{"formula": "Heusler MnCo2Si", "sg": "No. 225", "case": "+1% biaxial strain in the (001) plane", "xc": "PBEsol+SOC", "magnetization M [μ_B/atom]": 1.25, "lab value": "unstrained MnCo2Si (L2_1 Heusler, Fm-3m): saturation moment per atom = 1.242 μB (5 K, SQUID magnetometry)"}
{"formula": "Mg-Ni-Al compound Mg2NiAl3", "sg": "No. 194", "xc": "PBEsol", "cell volume per atom [Å^3/atom]": 16.1}
{"formula": "Au-Pd compound AuPd", "sg": "No. 141", "xc": "PBEsol", "remark": "doubtful: the average over energy may be far from the value at the Fermi level itself, and can even change the other way", "density of states N(E) averaged over approximately E_F ± 0.2 eV [states/eV per atom]": 0.782}
{"formula": "Sc-Hf-Zr-Ni compound Sc3Hf2ZrNi6", "sg": "No. 12", "xc": "LDA", "remark": "doubtful: it includes the strain energy of another functional's geometry", "heat of formation [eV/atom]": -0.45}
{"formula": "Zr-Fe-Al compound Zr2FeAl3", "sg": "No. 166", "xc": "PET-OMat-S (machine-learned potential)", "cell volume per atom [Å^3/atom]": 16.9}
{"formula": "Ba2HfO4 (barium hafnium oxide)", "sg": "No. 55", "xc": "PBEsol", "transverse elastic wave velocity in the polycrystal [km s⁻¹]": 2.436, "Θ_D (elastic) [K]": 319.5}
{"formula": "Ag3InAl2Se6 (silver indium aluminum selenide)", "sg": "No. 82", "xc": "LDA", "hole conductivity effective mass (directional harmonic mean) [m₀]": 0.284}
{"formula": "Ga4AsBi3", "sg": "No. 121", "xc": "PBEsol", "density of states N(E) averaged over approximately E_F ± 0.4 eV [states/eV per atom]": 0.096}
{"formula": "double perovskite Ba2ScTaO6", "sg": "Fm-3m", "xc": "WC", "calculated E_gap [eV]": 3.06, "lab value": "band gap = 4.66 eV (powder, diffuse reflectance)"}
{"formula": "HgSn2Se2Te", "sg": "P3m1", "xc": "optB86b-vdW", "density of states N(E) averaged over approximately E_F ± 0.2 eV [states/eV per atom]": 0.347}
{"formula": "Lu3As2S", "sg": "No. 164", "case": "on the lattice of Sc3As2S", "xc": "r²SCAN", "mean nearest-neighbour (NN) spacing [angstrom]": 2.688, "average distance from the Lu site to its 6 nearest neighbors [angstrom]": 2.697}
{"formula": "Mg-Hf-Ir-Zn compound MgHfIrZn", "sg": "No. 216", "xc": "optPBE-vdW", "density of states N(E) averaged over approximately E_F ± 0.2 eV [states/eV per atom]": 0.565, "avg. Fermi velocity v_F [10⁵ m/s]": 4.887}
{"formula": "Ta-Rh-Ni compound TaRhNi", "sg": "No. 194", "xc": "PBEsol", "B_0 [GPa]": 264}
{"formula": "Mg3Mn3Se4Te2", "sg": "No. 156", "xc": "PET-OMat-S (machine-learned potential)", "remark": "not the ground state; without LO-TO splitting", "top zone-centre optical mode [cm-1]": 284}
{"formula": "corundum-type vanadium sesquioxide", "case": "+2.4% uniaxial strain along [0001]", "xc": "SOGGA11", "magnetization M [μ_B/atom]": 0.46}
{"formula": "Ca-La-Co-Ni compound CaLa2CoNi", "sg": "No. 6", "xc": "HSEsol", "remark": "doubtful: this method may have relaxed the cell to another structure than the given one", "excess enthalpy over a mechanical mixture of Cmmm CaLa2Ni2 and Cmmm CaLa2Co2 [meV/atom]": 14.81}
{"formula": "CaMnAgGe2", "sg": "F222", "xc": "r²SCAN", "magnetization M [μ_B/atom]": 0.82}
{"formula": "Ag-Cu compound Ag7Cu", "sg": "No. 225", "xc": "HSE06", "calculated E_gap [eV]": 0.00}
{"formula": "MoSSe", "sg": "No. 11", "case": "on the lattice of SnSSe", "xc": "LDA", "density of states N(E) averaged over approximately E_F ± 0.2 eV [states/eV per atom]": 1.247, "highest spin moment of any atom [μB]": 0.000}
{"formula": "Sc2NiSb (scandium nickel antimonide)", "sg": "No. 38", "case": "on the lattice of Sc2NiAs", "xc": "r²SCAN", "remark": "without LO-TO splitting", "top zone-centre optical mode [cm-1]": 309}
{"formula": "La-Zn-Al compound La3Zn2Al", "sg": "No. 123", "xc": "PBEsol", "cell volume per atom [Å^3/atom]": 25.5}
{"formula": "Ba2MgS2I2", "sg": "No. 139", "xc": "PBEsol", "cell volume per atom [Å^3/atom]": 30.7}
{"formula": "magnesium metastannate (MgSnO3)", "sg": "No. 167", "xc": "QSGW", "calculated minimum direct band gap [eV]": 5.339}
{"formula": "Rb-Ag-Bi compound Rb2AgBi", "sg": "No. 63", "xc": "PET-OMat-S (machine-learned potential)", "B_0 [GPa]": 12}